Simulation summary

Experiment gives undoped Mg2N3P (Cmc21) a band gap of 5.0 eV (powder, diffuse reflectance). DD-r²SCANH predicts that an As dopant on a P site in wurtzite-derived Mg₂N₃P (12.5% As doping) has a theoretical widest gap near the Fermi level of 6.036 eV and a theoretical gap between filled and empty levels of 6.036 eV.

WC predicts that Ga₂InNi₂ in P3̄m1 has a density of states within about 0.2 eV of the Fermi level of 0.327 states/eV per atom.

TPSSh gives a Cl dopant on an I site in I₃IrTe₆ in R3̄c (site fraction 1/12) a theoretical widest gap near the Fermi level of 1.486 eV and a theoretical gap between filled and empty levels of 1.486 eV.

hybrid DFT (HSE06) gives ClKORb₂ in Cmcm a theoretical widest gap near the Fermi level of 2.388 eV and a theoretical gap between filled and empty levels of 2.388 eV.

OFR2 gives a Zr dopant on a Sc site in As₂Ni₄Sc in P4₂/mnm (site fraction 1/4) (remark: doubtful: it includes the strain energy of another functional's geometry) a substitution energy of 0.25 eV.

DFT (PBEsol) predicts that a neutral C-on-Ni antisite in CCo₂NiSc in P4/mmm (cell size N_atoms = 30) has a density of states within about 0.4 eV of the Fermi level of 0.627 states/eV per atom.

SOGGA predicts that Pb substituting for In in WIr2In in P4/mmm (1 in 8) has a substitution energy of 1.59 eV.

r²SCAN+rVV10 gives Cu₂LaNi in P1̄ a formation energy of -0.18 eV per atom.